Calculated properties

VCr₇ in P4/mmm was studied in PET-OMat-S (machine-learned potential), where its shear modulus (Hill average) equals 106.5 GPa, its Young's modulus (Hill average) equals 274.5 GPa, its elastic constant C11 equals 349.9 GPa, its elastic constant C12 equals 185.9 GPa, its elastic constant C13 equals 113.2 GPa and its elastic constant C33 equals 421.6 GPa. Within GGA-PBEsol, Rb₂NaFeBr₆ in Fm3̄m (remark: not the ground state) is found to have a volume of 30.8 Å³ per atom. Bi₄Se₇S in Cm (-0.8% strain applied along the [010] axis) was studied in r2SCAN+D3(BJ), where its mean electron mass equals 0.24 electron masses. FeIr₃ in P6₃/mmc (lattice parameters set to WIr₃ values) was studied in GGA-PBEsol, where its net moment equals 0.71 μB per atom. Within r2SCAN+D3(BJ), C₅H₅NS₃ in P1̄ is found to have a lowest optical phonon at the zone centre (negative if imaginary) of 39.73 cm⁻¹. Within r²SCAN, In₅GaAl₂N₄As₄ in Pm (lattice parameters set to In₅GaAl₂N₄P₄ values) is found to have a density of states within about 0.4 eV of the Fermi level of 0.068 states/eV per atom. In5GaAs2Sb4 in Pm was studied in PET-OMAD-S (machine-learned potential), where its energy of formation equals -0.01 eV per atom. Within GGA-PBEsol, Ba₃SrPb₂O₆ in P3̄m1 is found to have a lowest optical phonon at the zone centre (negative if imaginary) of -132.3 cm⁻¹, a mean electronic relative permittivity of 4.873, a long-wavelength refractive index (mean over directions) of 2.208 and a birefringence (extraordinary less ordinary index) of 0.064. C8H7BrO2 in P-1 (+1% biaxial strain in the (001) plane) was studied in r2SCAN+D3(BJ), where its lattice constant a equals 7.147 Å, its lattice constant b equals 7.729 Å, its lattice constant c equals 7.705 Å, its density equals 1.886 g/cm³, its mean distance to the nearest neighbour equals 1.186 Å and its shortest distance from C to its first shell of neighbours equals 1.081 Å. In experiments on C8H7BrO2 (P-1), a = 7.11, b = 7.747, c = 7.835 Å (single crystal, 173 K, single-crystal X-ray diffraction, on the paper's own axes). Within vdW-DF-cx, SrAuO2 in Cmmm is found to have a computed band gap of 0.00 eV. HgF in I4/mmm was studied in MACE-MPA-0+D3(BJ) (machine-learned potential), where its volume equals 19.8 Å³ per atom. As measured, it has a volume of 18.25 Å³/atom (diffraction). TaMoIr₂Co₄ in Cmmm (-1.5% strain applied along the [001] axis) was studied in PET-OMat-S (machine-learned potential), where its energy relative to the unstrained cell equals 2.314 meV/atom and its uniaxial stress, positive in tension equals -3.826 GPa. Within MN12-L, Nb₂CSe₂ in R3̄m is found to have a density of states within about 0.2 eV of the Fermi level of 0.206 states/eV per atom. Within WC, PtCo₃Al₄ in P4/mmm (+1.5% strain applied along the [110] axis) is found to have a reflectance at 589 nm of 47.31 %, a refractive index at 589 nm of 2.650, an extinction coefficient at 589 nm of 2.607, a refractive index at 193 nm of 2.159 and an extinction coefficient at 193 nm of 2.339. Within BLYP+U, MnAl₂TiO₆ in R3 (biaxial ε∥ = +1%, (0001) plane) (remark: not the ground state) is found to have a largest spin moment on one atom of 4.624 μB. Within GGA-PBEsol, BaSrGeS₄ in P2₁/m is found to have a mean electron mass of 0.71 electron masses.